First-principles data

formula, space group, functional, result, lab value
Mn2Tl15S3, R-3m, r2SCAN+rVV10, volume 26.6 Å³ per atom, -
Bi4Na11, "P-43m, no. 215", r²SCAN, net moment 0.00 μB per atom, -
(SBr3)(BBr4), Pc, HSE06, computed least direct gap 2.62 eV, -
InNaSe2, "R-3m, no. 166", r²SCAN, volume 24.1 Å³ per atom, volume = 23.79 Å³/atom (diffraction)
tetragonal barium dicarbide, "I4/mmm, no. 139", "diffusion Monte Carlo on cohesion (with LDA's fixed nodes, against r2SCAN)", correction by diffusion Monte Carlo to the cohesive energy -0.04 eV per atom, -
rock-salt MnO, Fm-3m, r2SCAN+U, volume 10.9 Å³ per atom, volume = 10.99 Å³/atom (diffraction)
tetragonal lanthanum oxide fluoride, -, "r2SCAN, under hydrostatic pressure", bulk modulus under hydrostatic pressure 114 GPa, -
Cs2LiAlF6, Fm-3m, r2SCAN0, energy of formation -3.46 eV per atom, -
KGeCl3, P212121, r2SCAN+rVV10, volume 27.2 Å³ per atom, -
VLiB4, "P6/mmm, no. 191", r²SCAN, density 3.32 g/cm³; cohesive energy 5.61 eV/atom; states at Fermi level 0.30 per eV per atom, -
CuLiTe, "P4/nmm, no. 129", HSE06, net moment 0.00 μB per atom, -
WCuKS4, "I-4, no. 82", r²SCAN, volume 25.3 Å³ per atom, -